First-principles data

Cu12OTe8 in #216 by DFT (r2SCAN) → maximum atomic magnetic moment μ_max 0.29 Bohr magnetons, saturation magnetic polarisation J_s 0.03 T, absolute spin polarisation at the Fermi level 1 %
cubic K2SiF6 by hybrid DFT (HSE06) → calculated band gap 9.93 eV [experimental value: optical gap = 9.6 eV (powder, 7.3 K, exciton peak in synchrotron VUV luminescence excitation spectrum)]
Cu6Cr3RhMo4O24 in #15 by HSE06, on the structure from r2SCAN → electronic contribution to the dielectric constant 7.70
La3Rh9SiB5 in P-6m2, spin-orbit: if heavy by r2SCAN with the coupling to phonons → Sommerfeld coefficient γ (r2SCAN, SOC-corrected where applicable) 24.61 mJ/(mol K²)
MnNiAl2 in Pmma by DFT (r2SCAN) → formation energy per atom -0.46 eV/atom
Ti2NbB6 (titanium niobium boride) in #12 by DFT (r2SCAN) → 300 K resistivity of 8-nm-wide square nanowires from r2SCAN, corrected for spin-orbit interaction where applicable 18.5 micro-ohm cm, r2SCAN Drude scattering time τ of electrons at 300 K, including any SOC correction 23.7 fs, phonon contribution to the electrical resistivity at 77 K (Ziman formula) 0.24 micro-ohm cm, r²SCAN intraband plasma frequency with spin-orbit coupling correction, if any 5.76 eV, temperature coefficient of the phonon-limited resistivity at 300 K (r2SCAN, with any spin-orbit correction) 0.519 % per K, resistivity anisotropy ρ_max/ρ_min (r2SCAN, with any spin-orbit correction) 1.19
Li3Ti4O8 (lithium titanium oxide) in #166 by DFT (r2SCAN) → maximum atomic magnetic moment μ_max 0.54 Bohr magnetons, saturation magnetic polarisation J_s 0.00 T, absolute spin polarisation at the Fermi level 0.00 %, energy of the lowest non-ferromagnetic order relative to the ferromagnetic state -14 meV per magnetic atom
AlSi3C3N in P3m1, (10-16) surface by DFT (r2SCAN) (remark: may be polar) → E_surf 3.26 J/m2
BaLu2ZnO5 in Pnma by DFT (r2SCAN) → magnetic moment 0.00 μ_B/atom
Th3PaC4 in Cmmm by anisotropic Eliashberg theory in PBEsol → T_c (aniso. Eliashberg) 15.5 K
NaGeN in #160 by HSE06+D3 → magnetic moment 0.00 μ_B/atom
Ti3Si (titanium silicide) in #194, (10-11) facet by DFT (r2SCAN) → E_surf 2.18 J/m2
Pb3Ga4Al6GeO20 in #12, temperature: 300 by Boltzmann equation in PET-MAD, on a structure that the potential relaxed and DFT didn't → κ_C/(κ_P + κ_C) at 300 K (phonon BTE, ML potential) 32.00 %, relative weight of the four-phonon channel in the scattering of phonons that carry heat, from MLIP-based Boltzmann transport at 300 K 9.0 %, phonon mean free path at 50% cumulative lattice thermal conductivity at 300 K (BTE, machine-learning potential) 2.5 nm, lattice thermal conductivity along the a axis at 300 K from the Boltzmann transport equation with a machine learning interatomic potential 1.75 W/m·K, phononic thermal conductivity κ_ph parallel to the crystallographic b axis at 300 K from the BTE with a machine learning potential (MLP) 1.76 W/m·K, κ_ph ∥ c (300 K, BTE, ML potential) 1.58 W/m·K
Cu12Ti5O16 (copper titanium oxide) in #197 by DFT (r2SCAN) → ρ 3.51 g/cc, energy relative to competing phases 194 meV/atom, cohesive energy 5.10 eV/atom
CsInSi7Te12 in #1 by hybrid DFT (HSE06) → calculated band gap 2.47 eV
MgSi2C2 in #194, carriers: electrons, per-atom: 0.1 by DFT (r2SCAN) → superconducting critical temperature T_c with 0.1 added electrons per atom in r2SCAN 4.5 K, T_c (anisotropic, r2SCAN, 0.1 e⁻/atom doping) 5.1 K, electron-phonon coupling strength calculated with r2SCAN for 0.1 added electrons per atom 0.47, ω_log (r2SCAN, electron doping of 0.1 e/atom) 44.4 meV
Mn2MoGe in I4/mmm by hybrid DFT (HSE06) → calculated band gap 0.00 eV
AlVO4 (aluminum vanadium oxide) in #63, temperature: 300 by hybrid DFT (HSE06) → lattice thermal conductivity along the most conductive direction at 300 K from the Boltzmann transport equation with HSE06 24.55 W/m·K, mean phonon thermal conductivity κ_ph at 300 K for isotopically pure material (Boltzmann transport, HSE06) 20.70 W/m·K, four-phonon scattering fraction for heat-carrying phonons at 300 K (BTE, HSE06) 3.5 %, κ-weighted median phonon MFP (HSE06, BTE, 300 K) 42.1 nm, BTE-calculated a-axis lattice thermal conductivity κ_L at T = 300 K at the HSE06 level 24.55 W/m·K, b-axis lattice thermal conductivity at 300 K (HSE06, phonon BTE) 20.31 W/m·K
YCuO3 (yttrium copper oxide) in #62 by PBEsol with ACBN0's U's → DFT+U band gap with Hubbard U values from ACBN0 0.65 eV
Ba3CaCe3ThAs8 in #166 by r2SCAN+rVV10 → G 34 GPa, E-modulus 87 GPa
PtTe2 (platinum telluride) in #166 by HSE06, intrinsic part, bands filled at 300 K → HSE06 SHC 41 ħ/e S/cm, HSE06 spin Hall conductivity with spin polarization parallel to the spin current 23 ħ/e S/cm
NaCaFe6Ti7TaO24 in #146 by r2SCAN+U → V/N 10.5 Å3/atom
YCu2Si2 in I4/mmm by DFT-PBEsol → formation energy per atom -0.67 eV/atom
ZnCr2N3 (zinc chromium nitride) in #71 by DFT (r2SCAN) → V/N 9.1 Å3/atom